Computed values

According to PBEsol, BaCdIn₃ [I-4m2, no. 119] has an E_f of -0.39 eV per atom. At the OFR2 level, Ti₄Pt₄GeSi₃ [I-42m, no. 121] (remark: doubtful: it includes the strain energy of another functional's geometry) shows an E_f of -0.99 eV per atom. According to PET-MAD-S 1.6 (machine-learned potential), TaW₂MoP₄ [Amm2, no. 38] has an E_f of -0.62 eV per atom. At the PET-MAD-S 1.6+D3(BJ) (machine-learned potential) level, LiRhS₂ [P-3m1, no. 164] shows an E_f of -1.07 eV per atom. According to PBEsol, TiZr₂MoN₄ [P3m1, no. 156] has an E_f of -1.24 eV per atom. At the r2SCAN level, AgBSe2 [I-42d] shows an E_f of -0.13 eV per atom. At the RPA@r²SCAN level, W₃Rh [Pm-3m, no. 221] shows an E_f of 0.17 eV per atom. At the rMS-RPBEl level, AuCd [Pnma, no. 62] shows an E_f of -0.18 eV per atom. Experiment gives AuCd (Pm-3m) a formation enthalpy of -37.8 kJ/mol. According to LDA, GaIn3N4 [Pmn21] (remark: doubtful: it includes the strain energy of another functional's geometry) has an E_f of -0.34 eV per atom. According to HSE06, Ce₂Rh [R-3m, no. 166] has an E_f of -0.50 eV per atom. At the r²SCAN+D3(BJ) level, SrIn₂SnO₆ [R3, no. 146] (remark: doubtful: it includes the strain energy of another functional's geometry) shows an E_f of -2.14 eV per atom. At the SevenNet-0 (machine-learned potential) level, Y6AgAu3In2 [I4mm] shows an E_f of -0.68 eV per atom. According to WC, CsLiZnS₂ [I-4m2, no. 119] has an E_f of -1.18 eV per atom. At the PBEsol level, Ba₂HgCu [R3m, no. 160] shows an E_f of -0.24 eV per atom. According to RPA@r²SCAN, AgGeP [R3m, no. 160] has an E_f of 0.23 eV per atom. According to r2SCAN, Al7P4As2Sb [R3m] has an E_f of -0.61 eV per atom.